HSE06 run on PdUS2 [P21/c] finished: calculated band gap = 1.19 eV
r2SCAN run on Lu2PtB3C3Bi [R3, #146] (remark: without spin-orbit coupling) finished: calculated band gap = 0.00 eV
HSEsol run on In2Cd3HgAs2S4 [P1, #1] finished: calculated band gap = 1.25 eV
HSE06 run on magnesium mercury sulfide (MgHgS2) [R-3m, #166] finished: calculated band gap = 2.62 eV
DD-RSH-CAM with spin-orbit coupling run on LiAl2AsS2 [I-4m2] finished: calculated band gap = 3.27 eV
r2SCAN+rVV10 run on lithium tantalum niobium oxide (Li2TaNbO4) [Pmma, #51] finished: calculated band gap = 1.97 eV
HSE06 run on Tl2Sr2Pb2Mg3Ge4Se16 [I-42d] finished: calculated band gap = 2.40 eV
r2SCAN+rVV10 run on NaAuGa2Te4 [P1] finished: calculated band gap = 1.19 eV
an optimally tuned hybrid with spin-orbit coupling run on YLF [P4/nbm, #125] finished: calculated band gap = 12.84 eV [experiment: LiYF4 (I41/a): optical gap = 10.7 eV (single crystal, reflection spectra)]
HSE06 run on LaZn3AlTi3O12 [R-3] finished: calculated band gap = 3.87 eV
r2SCAN run on intermetallic Ta7W [Im-3m, #229] finished: calculated band gap = 0.00 eV
HSE06 run on intermetallic Fe2VAl [P4/mmm, #123] finished: calculated band gap = 0.00 eV
r2SCAN run on scandium zinc aluminum boride (Sc3Zn2AlB12) [P6/mmm, #191] finished: calculated band gap = 0.00 eV
HSE06 run on tin monosulfide [P-43m, #215] finished: calculated band gap = 0.92 eV [experiment: SnS (Pnma): band gap = 1.01 eV (powder, diffuse reflectance spectroscopy)]
HSE06+D3 run on HfGe2N4 [R-3m, #166] finished: calculated band gap = 2.66 eV
G0W0 with spin-orbit coupling run on Si3Te5S [P21/c, #14] finished: calculated band gap = 2.17 eV
HSE06 run on Mg4B6O13 [I-43m, #217] finished: calculated band gap = 6.74 eV
r2SCAN+rVV10 run on intermetallic LiNbRhIn [F-43m, #216] finished: calculated band gap = 0.75 eV
HSE06 run on AlBe2PN4 [I-42m, #121] finished: calculated band gap = 4.87 eV
r2SCAN+rVV10 run on Be2CuBS4 [Pnma, #62] finished: calculated band gap = 2.30 eV
HSE06 run on mercury zinc sulfide (Hg11ZnS12) [P1, #1] finished: calculated band gap = 2.45 eV
HSE06 run on barium magnesium platinum oxide (BaMgPt2O6) [Pnma, #62] finished: calculated band gap = 2.47 eV
DD-RSH-CAM with spin-orbit coupling run on silver zinc indium selenide (AgZn2InSe4) [I-42m, #121] finished: calculated band gap = 1.86 eV
GW (G0W0@r2SCAN) run on NaNbO2 [P63/mmc], start: r²SCAN finished: calculated band gap = 2.36 eV
PBEsol run on intermetallic Ca2Pt3In [R-3m, #166] finished: calculated band gap = 0.00 eV
HSE06 run on lead metaniobate [C2/c, #15] finished: calculated band gap = 3.97 eV
r2SCAN run on Cr3BN [Cmcm, #63] finished: calculated band gap = 0.00 eV
r2SCAN+rVV10 run on Ga2PSe [P63/mmc, #194] finished: calculated band gap = 1.15 eV
HSE06 run on PZT 75/25 [R3m, #160] finished: calculated band gap = 4.06 eV
r2SCAN run on La2InO [P4/nmm] finished: calculated band gap = 0.00 eV
r2SCAN run on BiF3 [P63/mmc] finished: calculated band gap = 5.87 eV
HSE06 run on PbF4 [I4/mmm] finished: calculated band gap = 3.68 eV